Calculated properties

| Crystal | Symmetry | System | Theory | Remark | Calculated band gap [eV] | expt. |
|---|---|---|---|---|---|---|
| TaCoCu2Al4 | P4/mmm | - | DFT-r2SCAN | - | 0.00 | - |
| GaB4N3P2 | R3m | - | GW (G0W0@HSE06) | - | 1.60 | - |
| tetragonal CaAg₂S₄ | I4₁/a, no. 88 | - | r2SCANh | - | 0.48 | - |
| Mn2PtAl3 | Pmmm | spins up-up-down-down | HISS | doubtful: it relaxed to a cell whose proportions differ from the given one's by over 8% | 0.00 | - |
| orthorhombic LaZr₂Si | Cmcm, no. 63 | - | DFT-HSE06 | - | 0.00 | - |
| trigonal HfW₃Se₅Te₃ | P3m1, no. 156 | - | DFT-HSE06 | - | 0.00 | - |
| hexagonal MoN (molybdenum mononitride) | P6₃/mmc, no. 194 | sheared by +1.5% between the [0001] and [112̄0] axes | DFT-HSE06 | - | 0.00 | unstrained MoN (P63mc): band gap = 0 eV (a metal, no gap) |
| rhombohedral HgTlAsSe | R3m, no. 160 | - | DFT-HSE06 | - | 0.00 | - |
| triclinic InSbS₃Se | P1, no. 1 | - | DFT-PBEsol | doubtful: it relaxed to a cell whose proportions differ from the given one's by over 8% | 1.33 | - |
| epsilon-Cu₃Sn | Pmmn, no. 59 | - | DFT-HSE06 | - | 0.00 | Cu3Sn (Cmcm): band gap = 0 eV (metallic, no gap) |
| monoclinic Ti₃Nb₂C₄ | C2/m, no. 12 | ε_biax = -2.4% in the (010) plane | DFT-PBEsol | - | 0.00 | - |
| BiTeS | C2/m | - | DFT-PBEsol | - | 0.00 | - |
| monoclinic TaWCo₃ | Cc, no. 9 | - | HISS | - | 0.00 | - |
| triclinic HfZr₂S₅Te | P1, no. 1 | 44% unlike-species pairs, P1 ordering | GLLB-SC | - | 1.55 | - |
| RuBi4Br2 | I4/m | +3% biaxial strain in the (110) plane | HSE06+D3(BJ) | doubtful: the cells may differ in a second way, such as a distortion that only some of them made, so their differences needn't come from the stated change | 1.15 | - |
| monoclinic NiV₂Se₆ | C2/m, no. 12 | in the NiNb₂Se₆ lattice | DFT-r2SCAN | - | 0.00 | - |
| orthorhombic SrSnO₃ (strontium stannate) | Imma, no. 74 | +2.4% uniaxial strain parallel to [010] | GW (G0W0@PBEsol) | - | 3.25 | unstrained SrSnO3 (perovskite, Pnma): optical gap = 4.06 eV |
| rhombohedral Cd₃Be₂Se₄Te | R3m, no. 160 | +3% uniaxial strain parallel to [0001] | DFT-r2SCAN | - | 0.19 | - |
| rhombohedral CdZnSeTe | R3m, no. 160 | in the MgZnSeTe lattice | DFT-PBEsol | - | 0.00 | - |
| hexagonal LaCmBr₃Cl₃ | P6̄, no. 174 | - | r2SCAN50 | - | 7.67 | - |
| tetragonal SnZn₄Se₅ | I4̄m2, no. 119 | - | optB88-vdW | - | 0.94 | - |
| trigonal Hg₂Be₄S₃Se₃ | P3m1, no. 156 | - | DFT (LDA) | - | 0.94 | - |
| černýite (copper cadmium tin sulfide) | - | -0.5% uniaxial strain parallel to [100] | WC | - | 0.00 | unstrained Cu2CdSnS4 (tetragonal, I-42m): band gap = 1.4 eV |
| trigonal Al₂B₂N₃As | P3m1, no. 156 | - | r2SCAN+rVV10 | - | 0.00 | - |
| Mo3S4 | R-3 | at 6 GPa | SOGGA | - | 0.00 | Mo3S4 (Mo6PbS8 type, R-3) at ambient pressure: band gap = 0 eV (a metal, no gap) |
| monoclinic Ni₃Ag₂Cu₂ | C2/m, no. 12 | - | PBEsol+DMFT | - | 0.00 | - |
| W2TiS2Se4 | P3m1 | - | r2SCAN+rVV10 | - | 0.00 | - |
| orthorhombic Ca₂SnSe₄ | Cmmm, no. 65 | - | GW (G0W0@r2SCAN) | - | 1.64 | - |
| monoclinic BaSrZr₃O₈ | Cm, no. 8 | - | DFT (LDA) | - | 3.79 | - |
| monoclinic Zr₂FeSi₂ | C2/m, no. 12 | -0.5% uniaxial strain parallel to [001] | DFT-HSE06 | - | 0.00 | - |
| tetragonal KNaAl₂Ge₂ | P4mm, no. 99 | under an applied pressure of 6 GPa | DFT-HSE06 | - | 0.00 | - |
| tetragonal Ta₃Cu₄ | I4/mmm, no. 139 | - | DFT (LDA) | - | 0.00 | - |